First-principles data

We ran DFT (PBEsol) on cubic Mg$_{2}$Sc$_{6}$N (magnesium scandium nitride) in Fm$\bar{3}$m, no. 225 (remark: without LO-TO splitting) and found that its highest zone-center phonon is 415 cm⁻¹.
We ran DFT (PBEsol) on tetragonal LaCaSeS in P4mm, no. 99 (remark: without LO-TO splitting) and found that its highest zone-center phonon is 269 cm⁻¹.
When trigonal ordered Si$_{0.5}$Sn$_{0.5}$ in P$\bar{3}$m1, no. 164 is calculated with GFN1-xTB (tight binding) (remark: without LO-TO splitting), the highest zone-center phonon is 492 cm⁻¹.
We ran MACE-MPA-0 (machine-learned potential) on tetragonal Ta$_{2}$Rh$_{2}$In intermetallic in I4/mmm, no. 139 (remark: without LO-TO splitting) and found that its highest zone-center phonon is 136 cm⁻¹.
We ran DFT (PBEsol) on tetragonal ZnCu$_{2}$Ag intermetallic in P4/mmm, no. 123 (remark: without LO-TO splitting) and found that its highest zone-center phonon is 221 cm⁻¹.
When MgGa3 in Pm-3m is calculated with DFT-LDA (remark: without LO-TO splitting), the highest zone-center phonon is 231 cm⁻¹.
We ran PET-OMat-S (machine-learned potential) on rhombohedral Nb$_{2}$IrGa$_{3}$ intermetallic in R$\bar{3}$m, no. 166 (remark: without LO-TO splitting) and found that its highest zone-center phonon is 331 cm⁻¹.
When tetragonal Sr$_{2}$Zn$_{3}$GaSn$_{4}$ intermetallic in P$\bar{4}$m2, no. 115 is calculated with PET-MAD-S 1.6 (machine-learned potential) (remark: without LO-TO splitting), the highest zone-center phonon is 195 cm⁻¹.
We ran PET-OMat-S (machine-learned potential) on tetragonal Rh$_{2}$YB$_{2}$C in I4/mmm, no. 139 (pressurized to 10 GPa) (remark: without LO-TO splitting) and found that its highest zone-center phonon is 1323 cm⁻¹.
We ran EAM (force field) on orthorhombic TiCuPt$_{3}$Al intermetallic in Amm2, no. 38 (remark: doubtful: it relaxed to a cell whose proportions differ from the given one's by over 8%; without LO-TO splitting) and found that its highest zone-center phonon is 266 cm⁻¹.
We ran DFT (PBEsol) on Ni7Pt2 in P-62m (remark: without LO-TO splitting) and found that its highest zone-center phonon is 288 cm⁻¹.
When tetragonal IrNi$_{2}$Cu$_{2}$Al$_{5}$ intermetallic in P4mm, no. 99 is calculated with PET-OMat-S (machine-learned potential) (remark: without LO-TO splitting), the highest zone-center phonon is 385 cm⁻¹.
We ran MACE-MPA-0 (machine-learned potential) on tetragonal BePbN$_{2}$ (beryllium lead nitride) in I$\bar{4}$2d, no. 122 (remark: without LO-TO splitting) and found that its highest zone-center phonon is 595 cm⁻¹.
We ran PET-OMAD-S (machine-learned potential) on orthorhombic Hf$_{2}$Ta$_{3}$Al$_{6}$ intermetallic in Cmmm, no. 65 (remark: without LO-TO splitting) and found that its highest zone-center phonon is 461 cm⁻¹.
We ran SevenNet-l3i5 (machine-learned potential) on Mg2Zr3O8 in C2/m (remark: without LO-TO splitting) and found that its highest zone-center phonon is 638 cm⁻¹.
When rhombohedral CsRb$_{3}$Gd$_{4}$Te$_{8}$ (cesium rubidium gadolinium telluride) in R$\bar{3}$m, no. 166 is calculated with HSE06 hybrid DFT (remark: without LO-TO splitting), the highest zone-center phonon is 145 cm⁻¹.
When Ni4Ag5 in I4/mmm is calculated with MACE-MPA-0 (machine-learned potential) (remark: without LO-TO splitting), the highest zone-center phonon is 226 cm⁻¹.
When PtAl4Pb in P4/mmm is calculated with PET-OMat-S (machine-learned potential) (remark: doubtful: it relaxed to a cell whose proportions differ from the given one's by over 8%; without LO-TO splitting), the highest zone-center phonon is 294 cm⁻¹.
When orthorhombic ScAgHfSe$_{4}$ (scandium silver hafnium selenide) in Imma, no. 74 is calculated with PET-OMat-S (machine-learned potential) (remark: without LO-TO splitting), the highest zone-center phonon is 257 cm⁻¹.
We ran DFT (PBEsol) on trigonal CsTlZn$_{2}$P$_{2}$ (cesium thallium zinc phosphide) in P$\bar{3}$m1, no. 164 (remark: without LO-TO splitting) and found that its highest zone-center phonon is 330 cm⁻¹.
We ran rVV10 on CO2 in Pa-3 (at 1 GPa) (remark: without LO-TO splitting) and found that its highest zone-center phonon is 2304 cm⁻¹. When CO2 (alpha-CO2 (cubic), Pa-3) is measured, the highest zone-centre phonon is 2344 cm⁻¹ (film, 65 K, infrared transmission spectroscopy).
When trigonal SrTaBiO$_{6}$ (strontium tantalum bismuth oxide) in P312, no. 149 is calculated with DFT (PBEsol) (remark: without LO-TO splitting), the highest zone-center phonon is 696 cm⁻¹.
We ran PET-OMAD-S (machine-learned potential) on hexagonal Ta$_{4}$AuHgC$_{2}$ (tantalum gold mercury carbide) in P$\bar{6}$m2, no. 187 (remark: without LO-TO splitting) and found that its highest zone-center phonon is 699 cm⁻¹.
We ran MACE-MPA-0 (machine-learned potential) on hexagonal GaTi$_{4}$C$_{2}$S in P$\bar{6}$m2, no. 187 (remark: without LO-TO splitting) and found that its highest zone-center phonon is 514 cm⁻¹.